Task: estimate the HSE06 result for WMo2 (space group P-1) (+3% biaxial strain in the (010) plane) (remark: without LO-TO splitting).
Answer: maximum zone-center phonon frequency (no LO-TO splitting) 262 cm^-1

Task: estimate the evGW@r2SCAN result for ordered Hg₀.₅Zn₀.₅Se (space group Cm, #8) (at 1 GPa).
Answer: calculated smallest valence-to-conduction band gap at the same k-point 0.945 eV

Task: estimate the PET-OMAD-S+D3(BJ) (machine-learned potential) result for gold(I) cyanide (space group P6mm, #183) (remark: doubtful: it relaxed to a cell whose proportions differ from the given one's by over 8%).
Answer: atomic volume 14.7 Å^3/atom

Task: estimate the r2SCAN result for PdPtSn₄ (space group P4/mmm, #123).
Answer: ρλ figure of merit for c-axis transport 13.39 10⁻¹⁶ Ω m²

Q: What does HSE06 give for InGa₂Al₃Sb₆ (space group P3m1, #156) (at 1 GPa)?
A: The atomic volume is 29.6 Å^3/atom.

Q: What does r2SCAN+SOC give for Cr₆AlGe (space group Pm3̄, #200) (keeping the Mo₆AlGe lattice)?
A: The DOS within ~0.2 eV of EF is 0.829 states/eV per atom.

Q: What does r2SCAN+SOC give for ordered Ga₀.₂Al₀.₈P₀.₂Sb₀.₈ (space group R3m, #160)?
A: The calculated smallest valence-to-conduction band gap at the same k-point is 0.329 eV.

Task: estimate the PBEsol result for TaV₃Ge₂C₂ (space group P3m1, #156).
Answer: ρ(300 K) 25.2 μΩ·cm

Task: estimate the RPA@r2SCAN result for YTaN₂ (space group R3̄m, #166).
Answer: enthalpy of formation -1.49 eV atom⁻¹

Task: estimate the PET-OMAD-S (machine-learned potential) result for ordered Cd₀.₄Hg₀.₄Zn₀.₂S (space group R3m, #160) (+1.5% (0001) biaxial strain, out-of-plane dimension fixed).
Answer: E_strain 4.437 meV atom⁻¹ and mean in-plane stress σ∥ (positive = tensile) 1.913 GPa

Q: What does AM05 give for pyrite-type zinc peroxide (+3% (001) biaxial strain, out-of-plane dimension fixed) (remark: without LO-TO splitting)?
A: The maximum zone-center phonon frequency (no LO-TO splitting) is 845 cm^-1.

Q: What does r2SCAN give for ZrHfAlC (space group P-3m1) (on the lattice of ZrNbAlC) (remark: doubtful)?
A: The electron-phonon coupling constant λ is 0.250.

Q: What does r2SCAN+D3(BJ) give for ordered In₀.₈Al₀.₂P₀.₈As₀.₂ (space group Imm2, #44) (biaxial ε∥ = -1.5%, (010) plane)?
A: The E_strain is 4.959 meV atom⁻¹ and the mean in-plane stress σ∥ (positive = tensile) is -2.152 GPa.

Task: estimate the r2SCAN result for In₃Te₂ (space group C2/m, #12).
Answer: calculated band-gap energy 0.00 eV

Q: What does rev-vdW-DF2 give for SrTiN₂ (space group R3̄m, #166) (keeping the SrHfN₂ lattice)?
A: The calculated band-gap energy is 0.00 eV.
As measured, unstrained SrTiN2 (P4/nmm) has a band gap of 1.63 eV (polycrystal, optical absorption edge).

Task: estimate the r2SCAN result for PtAg5 (space group P4/mmm).
Answer: ρ(300 K) 3.0 μΩ·cm

Task: estimate the PBEsol result for Cu₄Sn (space group I4/m, #87) (biaxial ε∥ = -0.8%, (001) plane).
Answer: lowest optical phonon frequency at Γ (imaginary shown as negative) 108.8 cm^-1

Task: estimate the PBEsol result for Zr6PtIn (space group Pm-3).
Answer: atomic volume 20.5 Å^3/atom

Task: estimate the HSE06 result for NaMnSb (space group P4/nmm, #129) (-1.5% uniaxial deformation along [100], cell otherwise fixed).
Answer: magnetic moment 0.00 μB/atom

Task: estimate the HSE06 result for SrGaH₅ (space group F4̄3m, #216).
Answer: calculated smallest valence-to-conduction band gap at the same k-point 3.904 eV

Q: What does optB86b-vdW give for Hf₂Ga (space group I4/mmm, #139)?
A: The enthalpy of formation is -0.34 eV atom⁻¹.

Q: What does MACE-MPA-0 (machine-learned potential) give for MoAu₂ (space group C2/c, #15) (remark: without LO-TO splitting)?
A: The maximum zone-center phonon frequency (no LO-TO splitting) is 169 cm^-1.

Q: What does PBEsol give for NbAu₃ (space group P4/nmm, #129) (keeping the VAu₃ lattice) (remark: without LO-TO splitting)?
A: The maximum zone-center phonon frequency (no LO-TO splitting) is 179 cm^-1.

Q: What does PET-OMat-S (machine-learned potential) give for PtIr₂Cu (space group P4/mmm, #123) (remark: without LO-TO splitting)?
A: The maximum zone-center phonon frequency (no LO-TO splitting) is 228 cm^-1.